Simulation summary

Q: What does WC give for CsMoO$_{6}$S (space group P312)?
A: The total magnetic moment per atom is 0.05 μB per atom.

Q: What does r2SCAN give for Fe$_{6}$Ge$_{6}$Mn (space group P6/mmm) (uniaxial strain ε = -2% along [11$\bar{2}$0])?
A: The total magnetic moment per atom is 1.30 μB per atom.

Task: estimate the N12 result for Co$_{2}$FeNiPt$_{4}$ (space group P2/m).
Answer: total magnetic moment per atom 1.05 μB per atom

Q: What does WC give for Heusler AlCo$_{2}$Nb?
A: The total magnetic moment per atom is 0.50 μB per atom.
In the lab, it shows a saturation moment per atom of 0.338 μB (L2_1).

Q: What does BEEF-vdW give for FeIr7 (space group Fm-3m) (remark: not the ground state)?
A: The total magnetic moment per atom is 0.48 μB per atom.

Q: What does PBEsol give for Co$_{2}$MgNb (space group Fm$\bar{3}$m)?
A: The total magnetic moment per atom is 0.25 μB per atom.

Task: estimate the r2SCAN result for CrRh$_{9}$V$_{2}$ (space group P4/mmm).
Answer: total magnetic moment per atom 0.15 μB per atom

Q: What does LDA give for Ni2In-type MnNiSi (pressurized to 6 GPa)?
A: The total magnetic moment per atom is 0.57 μB per atom.
As measured, MnNiSi (Pnma) at ambient pressure has a saturation moment per atom of 0.8733 μB (saturation magnetization).

Task: estimate the PBEsol result for TiCr2AlC2 (space group P63/mmc) (+2.25% shear strain between [11-20] and [0001]).
Answer: total magnetic moment per atom 0.24 μB per atom

Q: What does PBEsol+SOC give for Ge$_{2}$NiPt$_{2}$V (space group P$\bar{4}$m2)?
A: The total magnetic moment per atom is 0.26 μB per atom.

Q: What does HSE06 give for BaCrF$_{6}$ (space group Fm$\bar{3}$m) (up-up-down spin configuration)?
A: The total magnetic moment per atom is 0.08 μB per atom.

Task: estimate the HSE06 result for TaNb2Cr2N5 (space group Imm2) (at 15 GPa).
Answer: total magnetic moment per atom 0.47 μB per atom

Task: estimate the PBEsol result for Ni$_{3}$O$_{6}$Pt (space group R3) (remark: not the ground state).
Answer: total magnetic moment per atom 0.37 μB per atom

Q: What does MS-PBEl give for Pt5Ni2 (space group I4/mmm)?
A: The total magnetic moment per atom is 0.30 μB per atom.

Q: What does PBEsol give for Al$_{3}$Co$_{3}$MoNb (space group Pmm2)?
A: The total magnetic moment per atom is 0.22 μB per atom.

Q: What does r2SCAN give for BaMnO$_{8}$Sb$_{2}$ (space group C2/m)?
A: The total magnetic moment per atom is 0.25 μB per atom.

Task: estimate the HSE12s result for CoCu$_{3}$Pt$_{2}$ (space group Pmmm).
Answer: total magnetic moment per atom 0.46 μB per atom

Q: What does HSE12 give for Br$_{2}$ClV (space group Ama2)?
A: The total magnetic moment per atom is 0.50 μB per atom.

Q: What does HSE06 give for Co$_{4}$GeMn$_{2}$Si (space group P4/mmm)?
A: The total magnetic moment per atom is 1.30 μB per atom.

Q: What does r2SCAN give for Co$_{2}$Mn$_{2}$Ni$_{6}$PdPt$_{5}$ (space group Fmm2)?
A: The total magnetic moment per atom is 1.20 μB per atom.

Task: estimate the AM05 result for Co$_{3}$Ni (space group P6$_{3}$/mmc).
Answer: total magnetic moment per atom 1.41 μB per atom

Task: estimate the PBEsol result for ZrMn6GaPb5 (space group P-6m2) (on the lattice of ZrMn6GaGe5).
Answer: total magnetic moment per atom 0.85 μB per atom

Q: What does r2SCAN give for OSnTi$_{3}$ (space group Pm$\bar{3}$m)?
A: The total magnetic moment per atom is 0.68 μB per atom.

Task: estimate the PBEsol result for WFe2Ni5 (space group I4/mmm).
Answer: total magnetic moment per atom 0.69 μB per atom

Task: estimate the PBEsol result for CuAu-type NiPt ((100) biaxial strain, ε = +2.4%).
Answer: total magnetic moment per atom 0.50 μB per atom
In the lab, unstrained Ni0.5Pt0.5 (alloy, Fm-3m) shows a saturation moment per atom of 0.22 μB (average moment per atom).

Task: estimate the MS-B86bl result for Co$_{2}$Ir$_{3}$ (space group I4/mmm).
Answer: total magnetic moment per atom 0.56 μB per atom

Q: What does rev-vdW-DF2 give for SeTeV (space group P$\bar{3}$m1)?
A: The total magnetic moment per atom is 0.28 μB per atom.

Q: What does PBEsol+SOC give for Cr$_{3}$S$_{8}$Ta (space group R$\bar{3}$m) (up-up-down spin configuration)?
A: The total magnetic moment per atom is 0.17 μB per atom.

Task: estimate the HSE06 result for FeNi$_{4}$Pt$_{2}$ (space group C2/m).
Answer: total magnetic moment per atom 1.06 μB per atom

Task: estimate the r2SCAN result for Au$_{5}$Co$_{4}$ (space group I4/mmm) (ferromagnetic).
Answer: total magnetic moment per atom 0.90 μB per atom

Task: estimate the MGGAC result for CoMo (space group Pm$\bar{3}$m) (remark: not the ground state).
Answer: total magnetic moment per atom 1.22 μB per atom

Task: estimate the PBEsol result for Co2PdSiO4 (space group Fmm2) (-1.5% biaxial strain in the (001) plane).
Answer: total magnetic moment per atom 0.74 μB per atom